{"compound": "corundum-type titanium(III) oxide", "space_group": "R-3c, #167", "measured": "volume = 10.44 Å³/atom (diffraction)", "method": "PBEsol", "mean atomic volume [A^3/atom]": 10.2}